{"formula": "In3AlO6", "sg": "R3", "case": "biaxial ε_∥ = -1%, (10-10) plane", "xc": "HSE06@PBE", "calculated E_g^dir [eV]": 3.212}
{"formula": "indium fluoride", "sg": "Pnma", "case": "lattice fixed to that of BiF3", "expt.": "unstrained InF3 (R-3c): band gap 8.2 eV", "xc": "HSE06@PBE", "calculated E_g^dir [eV]": 4.975}
{"formula": "ZnRhY2", "sg": "P4/mmm", "xc": "MACE-MPA-0 (machine-learned potential)", "average volume per atom [A^3/atom]": 21.5}
{"formula": "cubic cesium cadmium chloride", "case": "biaxial ε_∥ = +1%, (001) plane", "expt.": "unstrained CsCdCl3 (Pm-3m): volume 28.12 Å³/atom (diffraction)", "xc": "PET-OMAD-S+D3(BJ) (machine-learned potential)", "average volume per atom [A^3/atom]": 27.6}